Si3CGe2 [I-4m2], neutral carbon on the germanium site (CGe), 30-atom cell, from the pure elements / revPBE (remark: doubtful: it includes the strain energy of another functional's geometry) / defect formation energy: -0.8 eV
trigonal Te [P3121], neutral Te vacancy, 27-atom cell, from the pure elements / PET-MAD-S 1.6 (machine-learned potential) / defect formation energy: 1.0 eV; vs experimental value: Te (P3121): vacancy formation energy 0.8 eV (single crystal, approximate, from quenched-in acceptor concentration attributed to vacancies, quenching)
Ti5C2N3 [R-3m], boron substitutional on carbon (BC), 25% B / GGA-PBEsol / density of states within about 0.4 eV of the Fermi level: 0.347 states/eV per atom
zinc-blende GaAs [F-43m], (110) surface, 22.4 Å film / GGA-PBEsol (remark: doubtful: it includes the strain energy of another functional's geometry) / surface energy: 0.7 J/m2; vs experimental value: surface energy 0.76 J/m² ((110) face, fracture surface energy)
Ga4AlSb3As2 [Imm2] / r²SCAN / energy of formation: -0.3 eV/atom
orthorhombic magnesium silicon nitride, (010) face, 16.2 Å film / LAK / electron affinity: 2.1 eV
damiaoite (PtIn2), (110) face, 9.0 Å film / GGA-PBEsol / surface energy: 1.0 J/m2
GeSi3C3Sn [P3m1] / r²SCAN+SOC (remark: doubtful: it includes the strain energy of another functional's geometry) / energy of formation: 0.3 eV/atom
yttrium(III) phosphate, slab model of the (100) surface, about 10 Å thick, with S for the outermost O / GGA-PBEsol / mean distance to the nearest neighbour: 1.725 Å / height between the outermost atoms: 10.47 Å / distance from a replaced site to the nearest atom of the rest of the film: 1.978 Å
Rb2N2O3Se3 [Pm] / AM05 / energy of formation: -0.6 eV/atom
tetragonal lanthanum carbide [I4/mmm], (110) face, 8.3 Å film / GGA-PBEsol / surface energy: 0.6 J/m2
ScZrGa2Ge2 [Amm2], (010) face, 9.7 Å film / r²SCAN / mean distance to the nearest neighbour: 2.741 Å / distance between the film's outermost nuclei: 8.882 Å / shortest distance between two atoms: 2.516 Å
ZnWO4 [P2/c] / PET-OMat-S (machine-learned potential) / volume: 12 Å³/atom; vs experimental value: volume 11.03 Å³/atom (diffraction)
NiPt [R-3m] / MACE-MPA-0 (machine-learned potential) / volume: 14 Å³/atom
beta-zirconium monosilicide [Cmcm], (010) face, 5.0 Å film / GGA-PBEsol (remark: doubtful: it includes the strain energy of another functional's geometry) / surface energy: 1.9 J/m2
ThRu3B2 [P6/mmm], neutral thorium vacancy (VTh), 36-atom cell / r²SCAN+D3(BJ)-ATM / density of states within about 0.4 eV of the Fermi level: 0.626 states/eV per atom
TiVP2S6 [C2], atomically thin sheet, 1 layer / PBE+D3(BJ) (remark: doubtful) / mean distance to the nearest neighbour: 2.141 Å / height between the outermost atoms: 3.159 Å / lattice constant a: 5.836 Å
MgCd4S4Te [I-4m2] / PET-OMat-S+D3(BJ) (machine-learned potential) / lowest optical phonon at the zone centre (negative if imaginary): 25.70 cm⁻¹
Bi4AsTe4Br [C2/m] / PBE+D3(BJ) / mean distance from Te to its 3 nearest neighbours: 3.060 Å
Fe2P-type Pt2Ge [P-62m], (10-10) face, 5.9 Å film / r²SCAN (remark: doubtful: it includes the strain energy of another functional's geometry) / surface energy: 1.5 J/m2
ZrO2 [P42/nmc], (100) surface, 5.4 Å film / CHGNet 0.3.0 (machine-learned potential) / surface energy: 1.3 J/m2; vs experimental value: ZrO2 (tetragonal, P42/nmc): mean surface energy 0.9 J/m² (nanostructure, surface enthalpy, nanocrystalline samples, area from XRD crystallite size, oxide melt solution calorimetry)
Y4Hf2TiSnO14 [C2/m] / r²SCAN / mean distance from Ti to its 6 nearest neighbours: 1.966 Å / mean distance from Hf to its 6 nearest neighbours: 2.057 Å
Ga4AlN3P2 [Cm], silicon substitutional on nitrogen (SiN) (next to 3 Al and 1 Ga), 1 in 9 / GGA-PBEsol / substitution energy: 2.9 eV
Janus SnSSe / PBE+D3(BJ) / theoretical smallest direct gap: 1.232 eV